Benchmark for C2H6K3O8P (P-1)

Volume. Calculations give 11.87 Å³/atom with r²SCAN+rVV10. Experiment gives 12.35 Å³/atom (296 K, diffraction).